Calculated properties

crystal, symmetry, system, method, result, measured
FeWN2, "P63/mmc, #194", -, r2SCAN, current spin polarization along the optimal direction 0.0 %; largest altermagnetic splitting between spin-up and spin-down bands 0.33 eV; avg. altermagnetic splitting ΔE_avg 0.031 eV; stabilization energy of the best altermagnetic state over the best non-altermagnetic state 14.8 meV per magnetic atom, -
2H-TaS2, -, -, r2SCAN+rVV10, formation energy -1.21 eV/atom, "formation enthalpy -354 kJ/mol, or -1.223 eV/atom (powder, Kubaschewski's thermochemical tables)"
MnInCl3, "Pm-3m, #221", -, r2SCAN, average volume per atom 25.0 Å³/atom, -
LaBiAl2O6, "Pmc21, #26", -, r2SCAN, formation energy -2.93 eV/atom, -
FeCoOsGe, "F-43m, #216", -, r2SCAN, max. atomic moment 3.11 μB; magnetization 1.14 T; Fermi-level spin polarization magnitude 100 %; energy advantage of parallel spin alignment over the best alternative arrangement 166.1 meV per magnetic atom, -
K3P, "P63cm, #185", -, HSEsol, calculated band gap 0.84 eV, -
USb2O6, "C2/m, #12", -, HISS, calculated electronic band gap at the HISS level 3.31 eV; calculated excess of the smallest direct bandgap over the fundamental bandgap at the HISS level 0.00 eV, -
Cs2PtBr5, "P4/mmm, #123", spin polarization neglected, r2SCAN+rVV10, volumetric mass density 4.88 g/cc; E_coh per atom 3.15 eV/atom; density of states at the Fermi energy 0.055 per eV per atom, -
NaCuHf2Se5, "Cmcm, #63", -, HSE06, calculated smallest direct gap 1.26 eV, -
CuAuF5, "P-1, #2", -, r2SCAN, max. atomic moment 0.75 μB; magnetization 0.00 T; energy advantage of parallel spin alignment over the best alternative arrangement -88 meV per magnetic atom, -
ScCuGe, "P63mc, #186", -, r2SCAN, magnetic moment per atom 0.00 μB per atom, -
Ti7Fe9Si2, R-3m, transition: Curie, "PBE force theorem, mean field", Curie temperature TC in the mean-field approximation (force theorem) 1044 K, -
Lu2WO6, "P2/c, #13", -, HSE06, average volume per atom 12.0 Å³/atom, "volume 11.96 Å³/atom (300 K, diffraction)"
MnPd3O8, R-3m, -, r2SCAN, volumetric mass density 5.57 g/cc; energy relative to the most stable decomposition products 45 meV atom⁻¹; E_coh per atom 3.98 eV/atom, -
MnNbO3, "Im-3, #204", -, r2SCAN, max. atomic moment 4.49 μB; magnetization 0.81 T; Fermi-level spin polarization magnitude 80 %; energy advantage of parallel spin alignment over the best alternative arrangement 13 meV per magnetic atom, -
Li2CeBeO4, "I-42m, #121", -, r2SCAN, volumetric mass density 4.95 g/cc; energy relative to the most stable decomposition products 121 meV atom⁻¹; E_coh per atom 5.55 eV/atom, -
RhAsSe, "Pca21, #29", -, HSE06, calculated band gap 1.46 eV, -
Cs3GdHg3O6, "R-3m, #166", -, PBE, formation energy -1.33 eV/atom, -
Cs3PS3, "P213, #198", -, HSEsol, calculated band gap 3.23 eV, -
Bi2Sn2Se2S3, "P-3m1, #164", orbitals: Bi S Se Sn, r2SCAN+rVV10, relative S-p weight at the conduction band edge of the isolated layer 1 %; Se s contribution to the monolayer conduction band minimum 4 %; relative Se-p weight at the conduction band edge of the isolated layer 2 %; Sn s contribution to the monolayer conduction band minimum 0.0 %; relative Sn-p weight at the conduction band edge of the isolated layer 37 %, -
AlCmO3, "R-3c, #167", -, r2SCAN, electron effective mass m* 14.02 mₑ, -
Ba2PbSnO6, "Fm-3m, #225", -, PBEsol, average volume per atom 14.8 Å³/atom, -
Ni3Sn, "P63/mmc, #194", -, r2SCAN, volumetric mass density 9.77 g/cc; energy relative to the most stable decomposition products 8 meV atom⁻¹; E_coh per atom 4.43 eV/atom; density of states at the Fermi energy 0.51 per eV per atom, -
Ac2TcO4, "I4/mmm, #139", "double counting: following, kelvin: 1200", "PBEsol+DMFT at 1200 K, paramagnetic", calculated paramagnetic-phase band gap from dynamical mean-field theory 0.3 eV; largest dynamically screened local magnetic moment along a single axis in the paramagnetic phase (DMFT) 2.6 μB; largest equal-time local moment ⟨m_z²⟩^(1/2) from dynamical mean-field theory (DMFT) 2.85 μB, -